Computed values

At the PBEsol level, a sheet of S<sub>2</sub>V (-2.4% in-plane biaxial strain) shows a WF of 5.5 eV. In the lab, SZn (phase not stated) shows a refractive index of 2.37 (single value). In the lab, SZn (wurtzite, P63mc) shows a size of the birefringence of 0.004 (single crystal, at 1400 nm). In the lab, SZn (zincblende, F-43m) shows an electronic permittivity of 5.14. According to PBEsol, 4H-SZn [P6<sub>3</sub>mc, #186] has a lowest zone-center optical phonon frequency (negative if imaginary) of 52.21 cm^-1, an ε<sub>∞</sub> (isotropic average) of 6.029, a directionally averaged long-wavelength refractive index of 2.455 and an extraordinary minus ordinary refractive index of 0.013. According to PBE, Li<sub>2</sub>O<sub>7</sub>PbTa<sub>2</sub> [I4/mmm, #139] has a harmonic mean of the directional hole effective masses of 0.973 m_0. In the lab, Te (P3121) shows a highest zone-centre phonon of 142 cm⁻¹ (crystalline tellurium, Raman scattering). At the SCAN level, trigonal Te [P3121] (remark: without LO-TO splitting) shows a maximum zone-center phonon frequency (no LO-TO splitting) of 131 cm^-1. According to LDA, Sn4As3 [R-3m] (remark: doubtful: it includes the strain energy of another functional's geometry) has a formation energy per atom of -0.1 eV/atom. At the PET-OMAD-S (machine-learned potential) level, Cd<sub>2</sub>Mg<sub>2</sub>S<sub>3</sub>Se [Cmmm, #65] (biaxially strained by -1% in the (010) plane) shows an atomic volume of 19 A^3/atom. According to PBEsol, IrO2 [Pa-3] has an electronic DOS in a window of about ±0.4 eV centered on the Fermi energy of 0.614 states/eV per atom. As measured, CrTe (P63/mmc) has a saturation moment per atom of 1.23 μB (NiAs type). According to PBE, hexagonal CrTe (remark: not the ground state) has a net magnetization of 0.0 Bohr magnetons per atom.